{"compound": "triclinic Sr13LuCu27PdO28", "space_group": "P1, triclinic", "method": "B3LYP", "calculated band gap [eV]": 2.7}
{"compound": "tetragonal Ba5In4Se3 (001) surface", "space_group": "I4/mmm, tetragonal", "method": "RPBE", "DFT (RPBE) adsorption energy for H* [eV]": 0.18}
{"compound": "rhombohedral NiPtO3", "space_group": "R-3, rhombohedral", "system": "face: (0 1 2)", "method": "r²SCAN+U", "ΔG_OH* [eV]": 1.65}
{"compound": "monoclinic Mg2SnSiP4", "space_group": "Pc, monoclinic", "method": "HSE06", "calculated band gap [eV]": 2.4}
{"compound": "orthorhombic Ta3VAsP3", "space_group": "Pmm2, orthorhombic", "method": "PBEsol", "magnetic moment per atom [μB/atom]": 0.0}
{"compound": "Mg3Zn15Ge2F40", "space_group": "P-1", "method": "HSE06", "magnetic moment per atom [μB/atom]": 0.0}
{"compound": "half-Heusler TaIrSn", "method": "r²SCAN", "crystal density [g/cm³]": 13.75, "cohesive energy E_c [eV atom⁻¹]": 6.73}
{"compound": "NaGaSi2O6", "space_group": "P43212", "method": "r²SCAN", "V/N [Å3/atom]": 13, "experimental value": "NaGaSi2O6 (C2/c): volume = 10.43 Å³/atom (295 K, diffraction)"}
{"compound": "monoclinic Zr2Mo2C3 (201) surface", "space_group": "C2/m, monoclinic", "method": "r²SCAN", "workfunction [eV]": 3.8}
{"compound": "tetragonal BeZnSi2As4", "space_group": "I-4, tetragonal", "method": "DD-RSH-CAM with spin-orbit coupling", "calculated band gap [eV]": 1.7}
{"compound": "trigonal Na6TlTe2", "space_group": "P3m1, trigonal", "method": "HSE06", "calculated band gap [eV]": 0.3}
{"compound": "orthorhombic Nb2Mn4Si5 (011) surface", "space_group": "Ibam, orthorhombic", "method": "r²SCAN", "remark": "on (011), with the saddle 0.34 eV below the gas", "energy barrier for dissociating gaseous NH3 on the surface (r²SCAN) [eV]": 0.00}
{"compound": "monoclinic Li2Mg5Ga4Te12", "space_group": "Pc, monoclinic", "method": "r²SCAN", "shear elastic modulus [GPa]": 14, "E-modulus [GPa]": 36}
{"compound": "rhombohedral Tl4ZrTe4", "space_group": "R-3, rhombohedral", "method": "r²SCAN+rVV10", "formation energy [eV atom⁻¹]": -0.6}
{"compound": "monoclinic GaAlSe3", "space_group": "Cc, monoclinic", "method": "HSE06", "calculated band gap [eV]": 2.4}
{"compound": "orthorhombic VO (010) surface", "space_group": "Pmmn, orthorhombic", "system": "on: cation", "method": "r²SCAN+U", "adsorption energy for H2O bound to a cationic metal or metalloid centre [eV]": -0.71, "adsorption energy for NH3 bound to a cationic metal or metalloid centre [eV]": -0.80, "cation-site adsorption energy of H2O relative to that of NH3 [eV]": 0.09}
{"compound": "TiW4C5", "space_group": "R-3m", "method": "r²SCAN", "magnetic moment per atom [μB/atom]": 0.0}
{"compound": "orthorhombic Mo6ZnGa5C3", "space_group": "Cmc2_1, orthorhombic", "method": "r²SCAN", "compression modulus [GPa]": 161}
{"compound": "cubic Fe2AlGe (110) surface", "space_group": "Fm-3m, cubic", "method": "the study of adsorption in BEEF-vdW (on RPBE's structures)", "σ_BEEF-vdW(ΔE_ads(H)) [eV]": 0.11, "σ_BEEF-vdW(ΔE_ads(N)) [eV]": 0.34, "Bayesian error estimate (BEEF-vdW) for the difference in hydrogen and nitrogen adsorption energies [eV]": 0.26}
{"compound": "monoclinic B14As3P11", "space_group": "C2, monoclinic", "method": "r²SCAN+rVV10", "V/N [Å3/atom]": 12}
{"compound": "CsNaLiGaAs2", "space_group": "Pbcm", "method": "HSE06+D3", "magnetic moment per atom [μB/atom]": 0.0}
{"compound": "Li4Ba3SrP4", "space_group": "P-3m1", "method": "HSE06", "formation energy [eV atom⁻¹]": -1.1}
{"compound": "cubic Ba2HfSnO6", "space_group": "Fm-3m, cubic", "method": "HSE06 with spin-orbit coupling where it matters, at 300 K", "HSE06 electron DOS mass [m_e]": 0.36}
{"compound": "tetragonal SrTa4C4 (121) surface", "space_group": "I4/m, tetragonal", "method": "PBEsol", "workfunction [eV]": 4.2}
{"compound": "cubic Cr2Be3Si", "space_group": "P4_332, cubic", "method": "r²SCAN", "max. atomic moment [μB]": 2.08, "magnetization [T]": 0.00, "unsigned degree of spin polarisation at E_F [%]": 0.00, "FM stabilisation energy against the most favourable competing order [meV per magnetic atom]": -157}
{"compound": "orthorhombic LiPt", "space_group": "Cmcm, orthorhombic", "method": "r²SCAN", "V/N [Å3/atom]": 15, "experimental value": "LiPt (P-6m2): volume = 13.62 Å³/atom (diffraction)"}
{"compound": "triclinic Li2V4O11", "space_group": "P-1, triclinic", "method": "r²SCAN+U+rVV10", "calculated band gap [eV]": 2.6}
{"compound": "triclinic GaAl3Te6 (010) surface", "space_group": "P1, triclinic", "method": "r²SCAN+rVV10", "remark": "may be polar", "surface energy γ [J m-2]": 0.5}
{"compound": "trigonal Na2PdPtIn (0001) surface", "space_group": "P3m1, trigonal", "method": "RPBE", "remark": "on the second side of (0001), C next to Na and Pt, O to In and Na", "RPBE energy of CO2 fragments coadsorbed on neighboring sites [eV]": 0.49}
{"compound": "CaY7Si8Te24", "space_group": "R3", "method": "r²SCAN", "crystal density [g/cm³]": 4.71, "energy above the convex hull of competing phases [meV per atom]": 32, "cohesive energy E_c [eV atom⁻¹]": 3.96, "density of states at the Fermi level [per eV per atom]": 0.39}
{"compound": "tetragonal ScRu2Ga", "space_group": "P4/mmm, tetragonal", "method": "r²SCAN", "shear elastic modulus [GPa]": 79, "E-modulus [GPa]": 208}
{"compound": "rhombohedral SrCa2Te2I2", "space_group": "R-3m, rhombohedral", "method": "r²SCAN", "V/N [Å3/atom]": 39}